Calculations on a (11-20)-oriented surface of Fe2MnNi (R-3m, No. 166) (thickness t = 6.1 Å) with r2SCAN yield a net spin moment of 2.62 μB/atom. Calculations on a (100)-oriented surface of CaGe2MnPd (I-4m2, No. 119) (thickness t = 6.2 Å) with PBEsol yield a net spin moment of 0.65 μB/atom. With r2SCAN, we obtain for the (100) surface of LaFeSi2 (Cmcm) (10.3 Å film) a net spin moment of 0.61 μB/atom. With r2SCAN, we obtain for a (010)-oriented surface of sodium nickel oxide (NaNiO2) (P21/c, No. 14) (thickness t = 7.5 Å) a net spin moment of 0.25 μB/atom. With r²SCAN+rVV10, we obtain for a (110)-oriented surface of Al3CoIrRh (P4mm, No. 99) (thickness t = 8.3 Å) a net spin moment of 0.11 μB/atom. Calculations on Fe5Co4Pd (P4/m) with HSE06 yield a net spin moment of 2.45 μB/atom. Calculations on a freestanding sheet of HfS2Se2V (Pm, No. 6) (layer count 1) with r2SCAN yield a net spin moment of 0.18 μB/atom. With r2SCAN, we obtain for a (100)-oriented surface of Ga5Mn2 (P4/mbm, No. 127) (thickness t = 8.7 Å) a net spin moment of 0.83 μB/atom. With r2SCAN, we obtain for a (010)-oriented surface of Al6Fe5Mn (Cmmm, No. 65) (thickness t = 6.1 Å) a net spin moment of 1.29 μB/atom. Calculations on BiDyO8V2 (I-4m2, No. 119) with PBEsol yield a net spin moment of 0.42 μB/atom. Calculations on L10 CoPt (P4/mmm) with PBEsol yield a net spin moment of 1.09 μB/atom. Experimentally, it has a net moment of 1.2 μB/atom. Calculations on a (001)-oriented surface of Mn6MoTi5 (Immm, No. 71) (thickness t = 18.7 Å) with r2SCAN (remark: doubtful) yield a net spin moment of 0.44 μB/atom. Calculations on a (110)-oriented surface of AlMn2W (Fm-3m, No. 225) (thickness t = 4.1 Å) with PBEsol yield a net spin moment of 0.72 μB/atom. Calculations on a (10-10)-oriented surface of CCoZr (P-62m, No. 189) (thickness t = 10.3 Å) with HSE06 (remark: doubtful: the cells may be in different spin or electronic states, so their differences needn't come from the stated change) yield a net spin moment of 0.33 μB/atom. With LDA, we obtain for As2BaCrCu (I-4m2, No. 119) a net spin moment of 0.58 μB/atom. With HSE06, we obtain for GdPdSb2 (P4/nmm) a net spin moment of 1.78 μB/atom. Calculations on a (110)-oriented surface of AlNiPdRh (F-43m, No. 216) (thickness t = 8.4 Å) with HSE12s yield a net spin moment of 0.41 μB/atom. With HSE06, we obtain for SmTl (Pm-3m, No. 221) a net spin moment of 2.91 μB/atom. Calculations on BiNi2O8Sb (Imm2, No. 44) with vdW-DF-C09 yield a net spin moment of 0.15 μB/atom. Calculations on a (11-20)-oriented surface of Ni6Pt (R-3m, No. 166) (thickness t = 6.4 Å) with PBEsol yield a net spin moment of 0.67 μB/atom. With PBEsol, we obtain for a (11-20)-oriented surface of NTiV (P3m1, No. 156) (thickness t = 7.2 Å) a net spin moment of 0.14 μB/atom. Calculations on a (101)-oriented surface of Ni4Rh (I4/mmm, No. 139) (thickness t = 10.0 Å) with r2SCAN yield a net spin moment of 0.83 μB/atom. With PBEsol, we obtain for Co8Fe (I4/mmm, No. 139) a net spin moment of 1.72 μB/atom. Calculations on Co5Rh4 (I4/mmm, No. 139) with PBEsol yield a net spin moment of 1.03 μB/atom. Calculations on FeNiPt (Cmcm, No. 63) with GAM yield a net spin moment of 1.42 μB/atom. Calculations on ordered Hf0.5Zr0.5CoNiIn (P-4m2, No. 115) with r2SCAN yield a net spin moment of 0.49 μB/atom. With HSE06, we obtain for a (100)-oriented surface of CoIr2 (C2/m, No. 12) (thickness t = 18.6 Å) a net spin moment of 1.00 μB/atom. Calculations on Fe3Si4 (C2/m, No. 12) with HISS yield a net spin moment of 0.94 μB/atom. Calculations on a film with its surfaces parallel to the (110) planes of Au4MnY (thickness of about 8 Å, with substitution of the outermost Au by Ag) with HSE06 yield a net spin moment of 0.76 μB/atom. Calculations on a (100)-oriented surface of CaMnP2Rh (I-4m2, No. 119) (thickness t = 7.9 Å) with LDA (remark: doubtful) yield a net spin moment of 0.12 μB/atom. With PBEsol, we obtain for the (010) surface of Co2Pt2NiAl (C2/m) (7.4 Å film) a net spin moment of 0.67 μB/atom. Calculations on Co4Pd (R-3m, No. 166) with optPBE-vdW yield a net spin moment of 1.37 μB/atom.